First-principles data

At the GGA-PBEsol level, trigonal ordered Hf₁.₅Zr₀.₅NS in #156 shows a formation energy of -1.71 eV/atom. At the HSE level, Ti2Ag in I4/mmm (-1% uniaxial strain along [100]) shows a density of states within about 0.2 eV of the Fermi level of 0.402 states/eV per atom, a mean Fermi velocity of 5.120 10⁵ m/s, an energy relative to the unstrained cell of 0.641 meV/atom and a uniaxial stress, positive in tension of -1.433 GPa. According to r²SCAN+D4, monoclinic K₃Cu₂AgC₆ in #12 has an electron effective mass of 0.53 m_e. At the r²SCAN-L level, hexagonal Ni₆InSb in #187 shows a density of states within about 0.4 eV of the Fermi level of 0.937 states/eV per atom and an energy of mixing from Ni3In and Ni3Sb in the P63/mmc structure of -18.05 meV/atom. At the GGA-PBEsol level, rock-salt InN in Fm-3m (+1% uniaxial strain along [111]) (remark: without LO-TO splitting) shows a highest zone-center phonon of 267 cm-1. When InN (F-43m) is measured, the highest zone-centre phonon is 457 cm⁻¹ (film, Raman scattering). According to rev-vdW-DF2, rhombohedral AgLaTe₂ in #166 has an electron effective mass of 0.63 m_e. At the GGA-PBEsol level, orthorhombic ordered Mg₀.₄Zn₀.₆S₀.₄Te₀.₆ in #44 shows a formation energy of -0.69 eV/atom. At the r²SCAN level, triclinic BaAg₂GeSSe₃ in #1 (-1% [100] uniaxial strain) shows a calculated smallest direct gap of 0.680 eV. At the SOGGA level, Ga2AlBN4 in P-42m (+0.75% biaxial strain in the (001) plane) shows a calculated smallest direct gap of 2.857 eV. At the GGA-PBEsol level, hexagonal Al₃P₂As in #186 shows a hole mass (harmonic mean over directions) of 0.351 m_e, a shear modulus (Hill average) of 42.03 GPa, a Young's modulus (Hill average) of 107.6 GPa, an elastic constant C11 of 143.9 GPa and an elastic constant C12 of 57.41 GPa. At the GGA-PBEsol level, Ag3BiTe4 in I4/mmm shows a formation energy of -0.01 eV/atom. At the GGA-PBEsol level, rhombohedral TiSn₃S₇Se in #160 shows a formation energy of -0.61 eV/atom. According to HSE, trigonal In₅AlP₄As₂ in #156 has a calculated smallest direct gap of 0.902 eV. At the HSEsol level, tetragonal La₂ScAg₃ in #123 shows a volume of 24.3 Å³/atom. At the r²SCAN level, monoclinic CoNiAl₂ in #8 shows an electron-phonon coupling constant λ of 0.243 and an electrons' mean free path at 300 K of 9.692 nm. At the GGA-PBEsol level, MgCd2HgS4 in I-42m shows a formation energy of -0.72 eV/atom. At the MACE-MPA-0 (machine-learned potential) level, orthorhombic Sr₂CuSi in #38 shows a bulk modulus of 32 GPa. According to HSE, monoclinic Ca₃Zn₂P₄ in #12 has a volume of 20.5 Å³/atom. According to SCAN+rVV10, rhombohedral CoIr₃Sb₄Te₄ in #146 (+2.4% biaxial strain parallel to (0001)) has an energy relative to the unstrained cell of 18.80 meV/atom and a mean in-plane stress, positive in tension of 5.657 GPa. At the r²SCAN level, rhombohedral ordered Mg₀.₂Hg₀.₈S₀.₂Se₀.₈ in #160 shows a lowest optical phonon at the zone centre (negative if imaginary) of 16.33 cm⁻¹. According to BEEF-vdW, tetragonal Rb₂ZnGeSe₄ in #121 (-3% biaxial strain parallel to (100)) has a volume of 29.2 Å³/atom. At the CAM-B3LYP level, tetragonal SrCdSn₂P₄ in #82 shows a calculated smallest direct gap of 3.294 eV. At the GGA-PBEsol level, AgGaSTe in I212121 shows a formation energy of -0.34 eV/atom. At the r²SCAN level, hexagonal GaAl₂N₃ in #186 (at 8 GPa) (remark: without LO-TO splitting) shows a highest zone-center phonon of 900 cm-1.